Q: What does DFT-PBEsol give for Mn<sub>3</sub>Cu<sub>3</sub>Sn<sub>2</sub> (space group P4mm, #99)?
A: The density is 8.873 g/cm³, the mean distance to the nearest neighbour is 2.680 Å, the lattice constant a is 3.808 Å, the lattice constant c is 7.651 Å and the mean distance from the Cu site to its 12 nearest neighbours is 2.695 Å.

Task: estimate the HSE06@PBE result for Zn<sub>4</sub>S<sub>3</sub>Se (space group P3m1, #156) (+1.5% biaxial strain in the (11-20) plane).
Answer: computed smallest direct gap 2.505 eV

Task: estimate the DFT (r2SCAN) result for Ba<sub>4</sub>V<sub>3</sub>O<sub>10</sub> (space group Fmm2, #42).
Answer: largest spin moment on one atom 1.050 μB

Task: estimate the DFT (r2SCAN) result for Tl2Fe2Ge2O7 (space group Ama2).
Answer: largest spin moment on one atom 3.580 μB

Task: estimate the PET-OMat-S (machine-learned potential) result for 2H-ZnS (+2% biaxial strain in the (10-10) plane, other dimensions held).
Answer: energy relative to the unstrained cell 8.024 meV/atom and mean in-plane stress, positive in tension 2.995 GPa

Task: estimate the MACE-MPA-0+D3(BJ) (machine-learned potential) result for ZrSiC2 (space group P3m1).
Answer: lowest optical phonon at the zone centre (negative if imaginary) -68.96 cm⁻¹

Q: What does PET-OMat-S (machine-learned potential) give for La<sub>3</sub>Ru<sub>4</sub>Fe<sub>4</sub>B<sub>6</sub> (space group Fmm2, #42)?
A: The bulk modulus is 173 GPa.

Q: What does PET-MAD-S 1.6 (machine-learned potential) give for Hf3Zr2N5 (space group C2/m) (-1% uniaxial strain along [100])?
A: The energy relative to the unstrained cell is 0.962 meV/atom and the uniaxial stress, positive in tension is -2.592 GPa.

Q: What does HSE06@PBE give for BaIn2P2 (space group P63/mmc)?
A: The computed smallest direct gap is 0.744 eV.

Task: estimate the DFT-PBEsol result for Nb2C (space group R-3m).
Answer: density of states within about 0.2 eV of the Fermi level 0.716 states/eV per atom and mean Fermi velocity 3.729 10⁵ m/s

Task: estimate the DFT-PBE result for cubic CaVO<sub>3</sub> (space group Pm-3m, #221) (at 3 GPa).
Answer: density of states within about 0.2 eV of the Fermi level 0.316 states/eV per atom and spin polarisation near the Fermi level 14.70 %

Task: estimate the DFT (r2SCAN) result for ZrRu<sub>3</sub>C (space group Pm-3m, #221) (at 2 GPa).
Answer: volume 13 Å³ per atom

Q: What does DFT-PBEsol give for M'-type YTaO<sub>4</sub> (+3% biaxial strain in the (100) plane, other dimensions held)?
A: The computed smallest direct gap is 4.286 eV.
Experiment gives unstrained YTaO4 (C2/c) an optical gap of 5.0 eV (single crystal, absorption edge from Tauc plots of polarized transmittance).

Q: What does DFT-PBEsol give for SnWO<sub>5</sub> (space group Pm, #6) (-1.5% biaxial strain in the (001) plane)?
A: The lattice constant a is 3.737 Å, the lattice constant b is 3.721 Å, the lattice constant c is 6.731 Å, the density is 6.825 g/cm³, the mean distance to the nearest neighbour is 1.891 Å and the shortest distance from Sn to its first shell of neighbours is 1.953 Å.

Task: estimate the DFT-PBEsol result for Pt<sub>4</sub>AgCuIn<sub>2</sub> (space group P4/mmm, #123) (-3% uniaxial strain along [110]).
Answer: density of states within about 0.2 eV of the Fermi level 0.246 states/eV per atom

Q: What does DFT (LDA) give for L10 NiPd (P4/mmm order with 67% unlike pairs)?
A: The density of states within about 0.4 eV of the Fermi level is 1.589 states/eV per atom, the spin polarisation near the Fermi level is -48.39 % and the largest spin moment on one atom is 0.716 μB.

Q: What does DFT (LDA) give for HfSSe (space group P3m1) (-1.5% biaxial strain in the (0001) plane)?
A: The volume is 21 Å³ per atom.

Q: What does hybrid DFT (HSE06) give for a sheet of Mo2SeTe3 (+0.5% uniaxial strain in its plane, at right angles to a shortest lattice vector)?
A: The computed band gap is 1.7 eV.

Task: estimate the DFT-PBE result for In4Ga4Se6TeS (space group Amm2).
Answer: formation energy -0.5 eV per atom

Task: estimate the PBE+D3(BJ) result for In<sub>3</sub>GaSe<sub>3</sub>S (space group P3m1, #156) (-4.5% biaxial strain in the (0001) plane, other dimensions held) (remark: without LO-TO splitting).
Answer: highest zone-center phonon frequency 303 cm⁻¹

Q: What does DFT-PBEsol give for Pb<sub>3</sub>S<sub>2</sub>Se (space group Immm, #71) (+1.5% uniaxial strain along [100], other dimensions held)?
A: The computed band gap is 0.1 eV.

Task: estimate the DFT (r2SCAN) result for TaSi (space group Cmmm, #65).
Answer: density of states within about 0.2 eV of the Fermi level 0.387 states/eV per atom and mean Fermi velocity 8.692 10⁵ m/s

Q: What does r²SCAN+rVV10 give for NbTiSiGe (space group Pm, #6) (remark: doubtful: it includes the strain energy of another functional's geometry)?
A: The formation energy is -0.6 eV per atom.

Task: estimate the PBE+D3(BJ) result for ZrTiS2Se2 (space group P3m1) (-3% biaxial strain in the (0001) plane, other dimensions held) (remark: without LO-TO splitting).
Answer: highest zone-center phonon frequency 368 cm⁻¹